First-principles data

When AgInGa2As2S2 (Pmc21) is calculated with HSE06, the atomic volume is 23.8 Å³ per atom.
We ran r2SCAN on Sc3SeS2 (Fddd) and found that its atomic volume is 18.6 Å³ per atom.
When monoclinic strontium tungstate (P2_1/c) is calculated with r2SCAN, the atomic volume is 15.7 Å³ per atom.
When orthorhombic yttrium antimonide (Cmcm) is calculated with PBEsol, the atomic volume is 27.2 Å³ per atom. In experiments on YSb (Fm-3m), the volume is 29.28 Å³/atom (diffraction).
When monoclinic Zn4In5RhV2O18 (C2/m) is calculated with HSE06, the atomic volume is 11.6 Å³ per atom.
When orthorhombic Li2Ti3Pd2AgInAl2 (Imm2) is calculated with B3LYP, the atomic volume is 16.5 Å³ per atom.
We ran r²SCAN+rVV10 on Li2Ge2TeSe2 (R-3m) and found that its atomic volume is 21.6 Å³ per atom.
When rhombohedral GaAlO3 (R-3) is calculated with HSE06, the atomic volume is 9.0 Å³ per atom.